DFT results

crystal	symmetry	system	functional	volume [Å³/atom]	lab value
UPS	P4/nmm	-	GGA-PBE	18.8	volume = 19.34 Å³/atom (diffraction)
Ba4S3Cl2	C2/m	-	r²SCAN	37.2	-
VF2	Pa-3	-	r2SCAN+U	11.3	VF2 (P42/mnm): volume = 12.44 Å³/atom (diffraction)
DyB2C2	P4/mbm	-	r²SCAN	10.1	volume = 10.11 Å³/atom (diffraction)
LiSrP	P-6m2	-	HSEsol	21.8	-
NiAsP	P213	-	r²SCAN	14.6	-
Na2PdCl4	P4/ncc	-	r²SCAN	24.5	volume = 24.56 Å³/atom (diffraction)
Sn4P3	R-3m	-	r²SCAN	23.3	-
BeSiSe3	P42/mnm	-	r2SCAN+rVV10	21.9	-
antiperovskite Fe3GaN	Pm-3m	-	GGA-PBE	10.9	-
InGeI3	Pnma	-	r2SCAN+rVV10	35.9	-
LiPd	P-6m2	-	r²SCAN	13.7	volume = 13.85 Å³/atom (diffraction)
Sr2VWO6	P21/c	-	r2SCAN+U	12.3	-
GdPt2Au2	Cmmm	-	r²SCAN	18.1	-
AcPtSb	P213	-	r²SCAN	29.1	-
LaSn	Pm-3m	no spin	r²SCAN	31.3	-